DFT results

CHGNet 0.3.0 (machine-learned potential) predicts that SnSi3 (R3m, #160) has a volume of 23.9 Å³/atom. optB88-vdW predicts that P-AuBr has a volume of 28.1 Å³/atom. Experimentally, it has a volume of 28.02 Å³/atom (diffraction). PBEsol predicts that Y2BiP3 (P-6m2) (on the lattice of Y2TlP3) has a mean distance to the nearest neighbour of 2.798 Å and a mean distance from the Bi site to its 6 nearest neighbours of 2.893 Å. PBEsol predicts that HfZrN2 (P4/mmm, #123) (+2.4% biaxial strain parallel to (001)) has a calculated band gap of 0.00 eV.